rhombohedral LuScTe2 (space group R-3m, rhombohedral) by SevenNet-0 (machine-learned potential) => volume per atom 26.6 Å^3/atom
orthorhombic BaCd2S3 (space group Cmmm, orthorhombic), at p = 2 GPa by PET-OMat-S (machine-learned potential) => volume per atom 27.3 Å^3/atom
WP (space group P-6m2), -1% uniaxial strain along [11-20] by SevenNet-l3i5 (machine-learned potential) => volume per atom 14.4 Å^3/atom; vs experimental value: unstrained WP (Pnma): volume 14.39 Å³/atom (diffraction)
tetragonal ordered Cs0.5Rb0.5 (space group P4/mmm, tetragonal), (001) plane strained biaxially by -3.6% by SevenNet-l3i5 (machine-learned potential) => volume per atom 103.6 Å^3/atom